DFT results

At the DFT (r2SCAN) level, Cd₂SnSiAs₄ in I4̄2m shows a formation energy per atom of -0.15 eV per atom.

According to DFT (r2SCAN), TaVPd₄Ni₂ in C222 has a density of 11.66 g/cm³, an avg. NN distance rNN of 2.653 Å, an a-axis length of 5.339 Å, a cell length b of 7.738 Å, a unit-cell parameter c of 5.340 Å and an avg. NN distance at the Pd site (12 neighbors) of 2.692 Å.

At the DFT (PBEsol) level, UNiP₂ in P4/nmm shows a mean atomic volume of 15.3 A^3/atom.

According to hybrid DFT (HSE06), TiSn2S2Se4 in P3m1 (at 3 GPa) has a theoretical energy band gap of 0.52 eV.

At the DFT (r2SCAN) level, Zr2Ir2InAl in P-6m2 shows a mean atomic volume of 17.7 A^3/atom.

At the DFT (PBEsol) level, Be₂CuAlTe₄ in I4̄2m shows a mean atomic volume of 24.5 A^3/atom.

According to hybrid DFT (HSE06), Tl2SeCl4Br2 in I4/mmm (-3% biaxial strain in the (001) plane) has a mean atomic volume of 28.8 A^3/atom.

According to vdW-DF-cx, K₂VBr₆ in Fm3̄m (no spin) (remark: doubtful: it includes the strain energy of another functional's geometry) has a total energy referenced to the ferromagnetically initialised calculation of 210.1 meV per V atom.

At the DFT (PBEsol) level, BaSrPBr in R3m shows a theoretical energy band gap of 1.28 eV.

At the DFT (PBEsol) level, ZrWCrC in P6̄m2 shows a density of states N(E) averaged over approximately EF ± 0.2 eV of 0.998 states/eV per atom.

At the DFT (r2SCAN) level, Sr₄Pd₃Au₅Sn₂Ge₆ in Fmm2 shows a density of states N(E) averaged over approximately EF ± 0.4 eV of 0.410 states/eV per atom.

At the DFT (PBEsol) level, LiScRhSb in F-43m shows a B0 of 119 GPa.

According to DFT (PBEsol), Zn₂CrAl₃O₈ in R3̄m has a largest local magnetic moment (spin contribution) of 2.799 μB.

At the hybrid DFT (HSE06) level, Lu₃Cu₃SeS₅ in P31m shows a density of 6.477 g/cm³, an avg. NN distance rNN of 2.411 Å, an a-axis length of 6.767 Å, a unit-cell parameter c of 6.172 Å and an avg. NN distance at the Lu site (6 neighbors) of 2.717 Å.

At the LAK level, LaMnO₃ in Pm3̄m shows a density of states N(E) averaged over approximately EF ± 0.2 eV of 0.102 states/eV per atom, a degree of spin polarisation around EF of 100 % and a largest local magnetic moment (spin contribution) of 3.762 μB. In experiments on LaMnO3 (orthorhombic, Pnma), the ordered moment is 3.7 μB (for Mn, 4.2 K).

According to DFT (PBEsol), CdIn₃Ir₄Rh₄Al₄ in P4̄3m has a density of states N(E) averaged over approximately EF ± 0.4 eV of 0.348 states/eV per atom.

According to DFT (PBEsol), Ba₂VO₄ in I4/mmm has a mean atomic volume of 14.4 A^3/atom.

At the DFT (PBEsol) level, Zn₃SbI₃ in Pm (remark: without LO-TO splitting) shows an ω_max(Γ) of 246 cm^-1.

At the WC level, TiWRu₃Al₃ in Pmm2 (remark: doubtful: it includes the strain energy of another functional's geometry) shows a formation energy per atom of -0.28 eV per atom.

At the hybrid DFT (HSE06) level, SnZnSe2 in P63mc shows a theoretical energy band gap of 1.10 eV.

At the DFT (r2SCAN) level, In₂Ga₃N₄Sb in R3m shows a mean atomic volume of 16.6 A^3/atom.

According to DFT (PBEsol), LaMnSiN in P4/nmm (spins alternating (110) planes) has a net spin moment of 0.00 μB/atom.

At the hybrid DFT (HSE06) level, Pb2MgZnSe4 in Pm (on the lattice of Pb2CdZnSe4) shows a theoretical energy band gap of 2.25 eV.

According to v2-sregTM, PbSnZnSe₃ in I4mm (at 3 GPa) has a theoretical energy band gap of 0.00 eV.

At the DFT (PBEsol) level, B2 PbSe (at 2 GPa) shows a mean atomic volume of 24.6 A^3/atom. Experimentally, PbSe (Fm-3m) at ambient pressure has a volume of 28.71 Å³/atom (diffraction).

At the MS-PBEl level, Sn₄Zn₄Se₇Te in P3m1 (on the lattice of Hg4Zn4Se7Te) shows a density of states N(E) averaged over approximately EF ± 0.4 eV of 0.140 states/eV per atom.

According to DFT (PBEsol), LiIr₂AgO₆ in R3 (+2% uniaxial strain along [11-20]) has a mean atomic volume of 10.6 A^3/atom.

At the HSE06+D3 level, C14H4Se12 in P21 (on the lattice of C14H4S12) shows an avg. NN distance rNN of 1.486 Å and an avg. NN distance at the Se site (2 neighbors) of 1.887 Å.

At the DFT (r2SCAN) level, Hf₆ScGaN in P3m1 shows a mean atomic volume of 19.4 A^3/atom.

According to DFT (PBEsol), Zn₂SeTe in R3m has a single-crystal elastic constant C33 of 104.6 GPa, a single-crystal elastic constant C44 of 22.42 GPa, a polycrystalline Poisson's ratio ν (Hill average) of 0.302, a longitudinal wave speed cL in a polycrystal of 4.038 km/s, a shear sound speed (polycrystalline) of 2.152 km/s and a Debye temperature from elastic wave velocities of 244.4 K.

At the DFT (PBEsol) level, MgV₂O₅ in Cmcm (at 6 GPa) (remark: doubtful) shows a CBM effective mass of 2.12 m_e.

According to rVV10, NbVS₂Se₂ in P3̄m1 (no spin) has a density of states N(E) averaged over approximately EF ± 0.4 eV of 0.637 states/eV per atom.